Calculated properties

Compound	Space group	Case	Theory	Remark	Result	experimental value
hexagonal CrSi2	-	+2.4% axial strain along [0001] at fixed cross-section	DFT (r2SCAN)	-	hole mass (harmonic mean over directions) 1.218 m_e; energy relative to the unstrained cell 8.825 meV/atom; uniaxial stress, positive in tension 9.786 GPa	unstrained CrSi2 (C40, P6222): hole mass 3.2 m_e (density-of-states)
Y4InN5	R-3m	fixed Sc4InN5 cell	PBEsol0	-	calculated band gap 1.92 eV	-
Fe6CoPdNi2	P4mm	-	WC	-	magnetic moment 1.87 μB per atom	-
Ag2PdO2	Immm	+1.5% shear deformation between [010] and [001]	LAK	-	calculated smallest direct gap 1.128 eV	-
KTlCl2	P-3m1	-	DFT-PBE	-	elastic Debye temperature 148.9 K	-
β-Sn3N4	-	initial structure: P63	r²SCAN+D3(BJ)+SOC	-	energy relative to the P63/m structure 0.00 meV/atom	-
rock salt CdO	-	-	SevenNet-l3i5 (machine-learned potential)	-	bulk modulus 127 GPa	bulk modulus 150 GPa (powder, high-pressure X-ray diffraction)
CdTe	-	-	DFT-PBE	-	volume 36.3 Å³ per atom	volume 34.01 Å³/atom (diffraction)
Pb2SSe	P3m1	-	DFT-PBEsol	-	elastic constant C44 11.86 GPa	-
LiAlS2	P3m1	-	DFT (LDA)	-	lowest optical phonon at the zone centre (negative if imaginary) 78.24 cm⁻¹	-
Cs2Bi2Fe2O7	P-3m1	-	PBE+U	-	volume 22.8 Å³ per atom	-
AuAl	Cmmm	-	AM05	-	density of states within about 0.2 eV of the Fermi level 0.216 states/eV per atom; mean Fermi velocity 12.93 10⁵ m/s	-
Li2AuSb	F-43m	-	r²SCAN+D4	-	calculated band gap 0.00 eV	-
ferroelectric LiNbO3	R3c	-1% uniaxial strain along [11-20]	DFT-PBEsol	-	volume 10.5 Å³ per atom	unstrained LiNbO3 (R3c): volume 10.55 Å³/atom (diffraction)
PbZn2PSb	P4mm	pressurized to 4 GPa	DFT-PBE	-	density of states within about 0.2 eV of the Fermi level 0.407 states/eV per atom	-
hexagonal Gd2O3	P-3m1	-	SevenNet-l3i5 (machine-learned potential)	-	formation energy -3.44 eV per atom	Gd2O3 (C-type cubic (bixbyite), Ia-3): formation enthalpy -1830 kJ/mol (298 K)
Fe2Pt2Pd3	I4/mmm	-	DFT-PBEsol	-	magnetic moment 0.99 μB per atom	-
GeSi2C2Sn	Imm2	-	MACE-MPA-0 (machine-learned potential)	doubtful: it relaxed to a cell whose proportions differ from the given one's by over 8%	volume 15.3 Å³ per atom	-
SnCSi6	P-42m	-	MACE-MPA-0 (machine-learned potential)	-	lowest optical phonon at the zone centre (negative if imaginary) 95.73 cm⁻¹	-
TaNb3V2C6	C2/m	-	DFT (r2SCAN)	-	density of states within about 0.4 eV of the Fermi level 0.406 states/eV per atom	-
RbNaAu6S4	Cm	-	DFT-PBEsol	-	electron effective mass 0.35 electron masses	-
Rb4PCl	P-6m2	pressurized to 1 GPa	DFT-PBEsol	-	volume 32.6 Å³ per atom	-
ReWS3Se	-	two-dimensional crystal, fixed NbWS3Se cell	DFT (r2SCAN)	-	density of states within about 0.2 eV of the Fermi level 0.502 states/eV per atom	-
Mg2SnGeO6	R3	-	SevenNet-l3i5+D3(BJ) (machine-learned potential)	-	shear modulus (Hill average) 95.08 GPa; Young's modulus (Hill average) 242.0 GPa; elastic constant C11 315.9 GPa; elastic constant C12 124.0 GPa; elastic constant C13 107.3 GPa; elastic constant C33 289.2 GPa	-
LiAg2	P-62m	-	DFT-PBE	doubtful: the k-mesh, or the interpolation on it, may be too coarse	density of states within about 0.2 eV of the Fermi level 0.249 states/eV per atom	-
Mo3Cr2B	P4132	-	DFT-PBE	-	formation energy 0.14 eV per atom	-
YSc3InN5	I4mm	-	revPBE	-	calculated band gap 0.18 eV	-
SbGaS2Te	Imm2	pressurized to 2 GPa	DFT-PBEsol	-	volume 26.6 Å³ per atom	-
HfZr2SiO8	I-4	-	DFT-PBE	-	electron effective mass 2.99 electron masses	-
L12 PtNi3	Pm-3m	at 2 GPa	DFT-PBE	-	magnetic moment 0.61 μB per atom	PtNi3 (Cu3Au type, Pm-3m) at ambient pressure: saturation moment per atom 0.415 μB (0 K, ordered state)
MgZnTe2	R3m	-1% uniaxial strain along [11-20]	DFT-PBEsol	-	energy relative to the unstrained cell 0.478 meV/atom; uniaxial stress, positive in tension -0.479 GPa	-
zinc blende BP	F-43m	-	DFT-PBE	-	calculated smallest direct gap 3.393 eV	BP (F-43m): smallest direct gap 4.25 eV (film, photo- and electroreflectance)